Computed values

r²SCAN gives Er3CuAu2Al3 [P-62m] an energy of formation of -0.79 eV per atom.
r²SCAN gives MgCu<sub>2</sub>SiSe<sub>3</sub>S [Cm, No. 8] an energy of formation of -0.69 eV per atom.
r²SCAN gives Ca<sub>2</sub>GeN<sub>2</sub> [P4<sub>2</sub>/mbc, No. 135] an energy of formation of -0.97 eV per atom.
r2SCAN+rVV10 gives Y2Te3 [Fddd] an energy of formation of -1.69 eV per atom.
r²SCAN predicts that Pd<sub>2</sub>Ni<sub>14</sub>Si<sub>16</sub>B [P1, No. 1] (spin polarisation off) has an energy of formation of -0.39 eV per atom.
r²SCAN gives Sr2Ta2O7 [Cmcm] an energy of formation of -3.33 eV per atom.
r2SCAN+rVV10 gives Sn<sub>3</sub>Ce [Pm-3m, No. 221] an energy of formation of -0.58 eV per atom. Experimentally, Sn3Ce (Pm-3m) has a formation enthalpy of -234 kJ/mol (give or take 0.021, by direct calorimetry).
r²SCAN gives ZnPdZr<sub>6</sub> [I4/mmm, No. 139] an energy of formation of -0.24 eV per atom.